{"compound": "CaMgF₄", "space_group": "C2/c", "method": "DFT-HSE06", "V/N [Å^3/atom]": 12.4}
{"compound": "TaMo₃Se₇Te", "space_group": "P3m1", "system": "neutral missing Mo atom (site 1 of 3), 36-atom supercell", "method": "DFT (LDA)", "mean density of states in a window of roughly ±0.4 eV centred on EF [states/eV per atom]": 0.404}
{"compound": "Y2Ni4ZnAs3", "space_group": "P-4m2", "system": "neutral Ni interstitial, 30-atom cell, from the pure elements", "method": "DFT (LDA)", "remark": "doubtful: it includes the strain energy of another functional's geometry", "E_form [eV]": 1.40}
{"compound": "Nb2WSi2", "space_group": "P4/mbm", "system": "(100) surface, 13.1 Å film", "method": "DFT (LDA)", "remark": "doubtful: it includes the strain energy of another functional's geometry", "specific surface energy [J m⁻²]": 2.75}
{"compound": "RbLiCrO₄", "space_group": "P31c", "system": "substitutional F on the O site (5-fold site), 1/24 substitution", "method": "DFT-HSE06", "total spin magnetic moment of the cell [μ_B]": 1, "largest on-site spin moment [μ_B]": 0.941}
{"compound": "KBiSTe", "space_group": "R3m", "system": "neutral Bi-on-S antisite, 28-atom supercell, elemental reference states", "method": "DFT-r2SCAN", "E_form [eV]": 2.70}
{"compound": "Ba3SiO", "space_group": "Pnma", "system": "(001) surface, 11.1 Å film", "measured": "bulk Ba3SiO (orthorhombic inverse perovskite, Pnma): band gap = 0.62 eV (ceramic, 300 K, diffuse reflectance)", "method": "HISS", "calculated VBM–CBM gap [eV]": 0.35}
{"compound": "V₂Ru", "space_group": "P3̄m1", "system": "(0001) slab, slab thickness = 13.3 Å", "method": "HSE12s", "mean density of states in a window of roughly ±0.2 eV centred on EF [states/eV per atom]": 0.575}
{"compound": "Mn₂Rh₃Ge", "space_group": "Cmmm", "method": "DFT-r2SCAN", "enthalpy of formation [eV per atom]": -0.56}
{"compound": "NbVF₆", "space_group": "Fm3̄m", "system": "neutral F interstitial, 32-atom supercell, elemental reference states", "method": "r²SCAN-L", "remark": "not the ground state; doubtful: it includes the strain energy of another functional's geometry", "E_form [eV]": -2.02}
{"compound": "L12 Pd₃Sn", "system": "substitutional Ta on the Pd site, 1/24 substitution", "method": "DFT (LDA)", "remark": "doubtful: it includes the strain energy of another functional's geometry", "energy of substitution [eV]": 0.93}
{"compound": "V₃WRu₂", "space_group": "Cmmm", "system": "(010) slab, slab thickness = 19.1 Å", "method": "r²SCAN+SOC", "work function Φ [eV]": 4.80}
{"compound": "RbMgH2F", "space_group": "P4/mmm", "system": "neutral Mg vacancy, 40-atom cell, from the pure elements", "method": "DFT-PBEsol", "E_form [eV]": 5.91}
{"compound": "In4PSb3", "space_group": "R3m", "system": "neutral Sb interstitial, 32-atom cell", "method": "r²SCAN+SOC", "remark": "doubtful: a label or description may not fit the structure that was computed", "mean density of states in a window of roughly ±0.4 eV centred on EF [states/eV per atom]": 0.113}
{"compound": "InAl₄PAs₄", "space_group": "Cm", "system": "substitutional Se on the P site, 1/5 substitution", "method": "DFT-r2SCAN", "energy of substitution [eV]": 0.78}
{"compound": "ordered Sn₀.₆Si₀.₄", "space_group": "Cm", "method": "r²SCAN+SOC", "mean density of states in a window of roughly ±0.4 eV centred on EF [states/eV per atom]": 0.123}
{"compound": "CuAl2-type diiron boride", "system": "substitutional C on the B site, 1/8 substitution", "method": "mBEEF", "remark": "doubtful: it includes the strain energy of another functional's geometry", "energy of substitution [eV]": 1.72}
{"compound": "Ra₂PdO₃", "space_group": "Immm", "method": "PET-MAD-S 1.6 (machine-learned potential)", "remark": "without LO-TO splitting", "maximum zone-center phonon frequency (no LO-TO splitting) [cm-1]": 489}
{"compound": "ordered MoGe₀.₅Si₁.₅", "space_group": "P4mm", "method": "DFT-HSE06", "remark": "doubtful: it includes the strain energy of another functional's geometry", "enthalpy of formation [eV per atom]": -0.44}
{"compound": "Zr₂In", "space_group": "Cmcm", "method": "DFT-PBEsol", "mean density of states in a window of roughly ±0.4 eV centred on EF [states/eV per atom]": 1.014, "GH [GPa]": 50.92, "Young's modulus E in the Hill approximation [GPa]": 132.1, "ν (Hill average)": 0.297, "vL (polycrystal) [km s⁻¹]": 4.812, "polycrystalline shear wave velocity [km s⁻¹]": 2.587}
{"compound": "W₂Ga₂Al₇", "space_group": "C2/m", "method": "DFT-r2SCAN", "minimum distance between any two atoms [Å]": 2.579}
{"compound": "Sn3Sb6Te11Se", "space_group": "Cm", "method": "r²SCAN+rVV10", "crystallographic density Dx [g/cm3]": 6.291, "mean nearest-neighbour (NN) spacing [Å]": 3.020, "lattice constant a [Å]": 7.492, "b-axis lattice constant [Å]": 12.96, "unit cell dimension c [Å]": 14.20, "angle β between the conventional lattice vectors a and c [°]": 100.2}
{"compound": "potassium cyanide (KCN)", "space_group": "Pmmn", "system": "(001) slab, slab thickness = 10.5 Å", "method": "N12-SX", "valence band maximum below the vacuum level [eV]": 7.36}
{"compound": "TiSn2TaS8", "space_group": "P2/m", "method": "r²SCAN+D3(BJ)", "lattice constant a [Å]": 5.808, "b-axis lattice constant [Å]": 3.520, "unit cell dimension c [Å]": 12.69, "crystallographic density Dx [g/cm3]": 4.624, "mean nearest-neighbour (NN) spacing [Å]": 2.471, "angle β between the conventional lattice vectors a and c [°]": 90.22}
{"compound": "Ti₂Fe", "space_group": "I4/mmm", "system": "(110) slab, slab thickness = 8.3 Å", "method": "DFT (LDA)", "mean density of states in a window of roughly ±0.2 eV centred on EF [states/eV per atom]": 0.890}
{"compound": "B₈PAs₆Sb", "space_group": "Cm", "system": "neutral missing As atom (site 4 of 6), 32-atom supercell", "method": "MS-PBEl", "total spin magnetic moment of the cell [μ_B]": 1, "largest on-site spin moment [μ_B]": 0.181}
{"compound": "Ca2CuZn4Si3", "space_group": "C222", "system": "Sb substituting for Si (4-fold site), 1 in 9", "method": "DFT-r2SCAN", "energy of substitution [eV]": -0.24}
{"compound": "Sc6ZrSe8", "space_group": "I4/mmm", "system": "neutral Se vacancy (6-fold site), 30-atom cell", "method": "optPBE-vdW", "mean density of states in a window of roughly ±0.4 eV centred on EF [states/eV per atom]": 0.627}
{"compound": "monoclinic indium niobate", "system": "substitutional Ge on the Nb site, 1/4 substitution", "method": "DFT-PBEsol", "total spin magnetic moment of the cell [μ_B]": 1, "largest on-site spin moment [μ_B]": 0.248}
{"compound": "TaWSSe₃", "space_group": "P6̄m2", "system": "neutral missing Se atom (site 2 of 3), 36-atom supercell, elemental reference states", "method": "DFT-HSE06", "remark": "doubtful: it includes the strain energy of another functional's geometry", "E_form [eV]": 2.10}
{"compound": "Hf₃Zr₂CN₄", "space_group": "I4mm", "method": "SOGGA11", "mean density of states in a window of roughly ±0.4 eV centred on EF [states/eV per atom]": 0.268}
{"compound": "CdHg₆Te₇", "space_group": "R3m", "system": "neutral Hg interstitial, 42-atom supercell", "method": "vdW-DF2", "remark": "doubtful", "total spin magnetic moment of the cell [μ_B]": 0.056}